At the DFT-HSE06 level, CaMg2CdS4 (space group Pmn21, No. 31) shows a calculated least direct gap of 3.86 eV, a density of 2.70 g/cm³ and an energy above competing phases of 82 meV/atom. At the a Pourbaix diagram (r²SCAN+rVV10, with tabulated energies of ions and oxides) level, delafossite CuGaO2 (space group R-3m) shows a largest share of its atoms other than O and H that dissolve or leave as gas at pH 7 from −0.7 to 0.7 V of 0.0 %, a volume of the solids with oxygen that it turns into where it is least stable at pH 7 from −0.7 to 0.7 V, over its own of 0.0 and a largest driving force to decompose in water at pH 7 from −0.7 to 0.7 V of 0.48 eV per atom. According to DFT-r2SCAN, LiNiMnO4 (space group Imma, No. 74) has a volume of 9.4 Å³ per atom. At the r²SCAN+U level, Ba2Fe2O5 (space group P21/m) shows a calculated band gap of 3.30 eV.